Simulation summary

formula & symmetry & measured & theory & remark & bulk modulus [GPa] \\
\hline
monoclinic BiAuKRb & P21/m, monoclinic & - & BEEF-vdW & - & 13 \\
cubic AlRuBa2O6 & Fm-3m, cubic & - & DFT (PBEsol) & not the ground state & 172 \\
Sc2InYN4 & R3m & - & DFT (PBEsol) & - & 191 \\
tetragonal PdPtAl2 & P4/mmm, tetragonal & - & DFT (PBEsol) & - & 185 \\
SrCaSb & I4/mmm & - & BEEF-vdW & - & 31 \\
Hf2Pd3Pt3 & Fmmm & - & PET-OMAD-S (machine-learned potential) & - & 205 \\
cubic AlNiCrTi & F-43m, cubic & - & DFT (PBEsol) & - & 167 \\
TaNb4N5 & P-6m2 & - & hybrid DFT (HSE06) & - & 357 \\
trigonal Zn5CdS4Te2 & P3m1, trigonal & - & Stillinger-Weber (force field) & - & 96 \\
monoclinic Ba2N2Cl & C2/c, monoclinic & - & PET-OMAD-S (machine-learned potential) & - & 39 \\
orthorhombic AuKS & Cmcm, orthorhombic & - & PET-OMAD-S (machine-learned potential) & - & 15 \\
cubic Au5Lu & F-43m, cubic & - & DFT (r2SCAN) & - & 137 \\
Ta5NbS6 & P-31m & - & hybrid DFT (HSE06) & - & 216 \\
tetragonal Au3RhTi4 & I4/mmm, tetragonal & - & DFT (r2SCAN) & - & 170 \\
zircon-type CrCaO4 & - & bulk modulus = 103.7 GPa (powder, energy-dispersive X-ray diffraction in a diamond anvil cell) & DFT (PBEsol) & - & 78 \\
Y2OsAgC & P4/mmm & - & MACE-MPA-0 (machine-learned potential) & - & 114 \\
VPtGa & P-62m & - & MACE-MPA-0 (machine-learned potential) & - & 145 \\
ZrMoS4 & R3m & - & rVV10 & - & 50 \\
cubic AgMoHf2 & Fm-3m, cubic & - & DFT-LDA & - & 170 \\
orthorhombic AlInPAs & P2221, orthorhombic & - & DFT (PBEsol) & - & 70 \\
Hf5Cu & P4/mmm & - & DFT (PBEsol) & - & 117 \\
rhombohedral ordered Ta0.5Nb0.5C & R3m, rhombohedral & - & SevenNet-0 (machine-learned potential) & - & 285 \\
rhombohedral Au3La3SbP2H3 & R3, rhombohedral & - & PET-OMAD-S (machine-learned potential) & - & 81 \\
W10CuAg & Immm & - & PET-OMat-S (machine-learned potential) & - & 250 \\
trigonal MoTiS3Te & P3m1, trigonal & - & rVV10 & - & 51 \\
tetragonal Al3P2As & I-4m2, tetragonal & - & DFT (PBEsol) & - & 82 \\
tetragonal Pb4CaSe5 & I4/m, tetragonal & - & DFT (PBEsol) & - & 53 \\
monoclinic Co3RhRu2Ta2 & C2/m, monoclinic & - & DFT (PBEsol) & - & 284 \\
rhombohedral BiIn2NaI6 & R3, rhombohedral & - & DFT (PBEsol) & - & 14 \\
triclinic Ga3SeS2 & P-1, triclinic & - & HSE06+D3(BJ) & - & 39 \\
Ca2SeH2 & I4/mmm & - & BEEF-vdW & - & 45 \\
tetragonal TiHf2In & P4/mmm, tetragonal & - & DFT (PBEsol) & - & 109 \\